Calculated properties

| Crystal | Space group | Case | experiment | Theory | Remark | Result |
|---|---|---|---|---|---|---|
| SrTeF6 | Fm-3m | - | - | SevenNet-0 (machine-learned potential) | without LO-TO splitting | top optical phonon 526 cm⁻¹ |
| cubic ScCuIn | F-43m | - | - | SevenNet-l3i5 (machine-learned potential) | without LO-TO splitting | top optical phonon 177 cm⁻¹ |
| cooperite (PtS) | - | uniaxial strain ∥ [100]: +2%, transverse dimensions constant | - | GFN1-xTB (tight binding) | - | energy relative to the unstrained cell 3.221 meV/atom; uniaxial stress, positive in tension 2.716 GPa |
| rhombohedral AgCNS | R3m | - | - | HLE17 | - | computed smallest direct gap 4.131 eV |
| rhombohedral Al7As2Sb5 | R3m | - | - | rVV10 | - | mean electron mass 0.09 electron masses |
| cubic ReMn2Ga | Fm-3m | - | - | r2SCAN | doubtful: the cells may be in different spin or electronic states, so their differences needn't come from the stated change | energy of formation 0.13 eV per atom |
| cubic LaAl | Pm-3m | - | - | PBEsol | - | volume 26.4 Å³ per atom |
| trigonal CaZn2N2 | P-3m1 | - | band gap = 1.9 eV (crystalline CaZn2N2, powder, 300 K, optical absorption) | TASK | - | computed band gap 1.63 eV |
| Cd6Se3STe2 | C2 | - | - | PBEsol | - | energy of formation -0.50 eV per atom |
| monoclinic Fe2As2O7 | C2/m | - | - | PBEsol+SOC | - | density of states within about 0.4 eV of the Fermi level 0.495 states/eV per atom; largest spin moment on one atom 3.627 μB; largest orbital moment on one atom, in size 0.067 μB |
| orthorhombic Nb2Co5Ni | Cmmm | - | - | MACE-MPA-0 (machine-learned potential) | - | transverse speed of sound in a polycrystal 3.262 km/s; elastic Debye temperature 468.5 K |
| tetragonal Y4Ga2O | I4/mmm | - | - | PBEsol | - | volume 22.3 Å³ per atom |
| tetragonal NaBaTa2O6 | P4/mmm | - | - | BEEF-vdW | - | energy of formation -2.82 eV per atom |
| CaZn2Al | R-3m | - | - | PET-OMAD-S (machine-learned potential) | - | bulk modulus 49 GPa |
| hexagonal TaNi6Ga | P-6m2 | - | - | PET-OMat-S (machine-learned potential) | - | shear modulus (Hill average) 74.15 GPa; Young's modulus (Hill average) 197.9 GPa; elastic constant C11 311.3 GPa; elastic constant C12 154.1 GPa; elastic constant C13 129.0 GPa; elastic constant C33 349.4 GPa |
| trigonal P2Se3 | P-3m1 | keeping the As2Se3 lattice | - | rVV10 | - | density of states within about 0.2 eV of the Fermi level 0.124 states/eV per atom |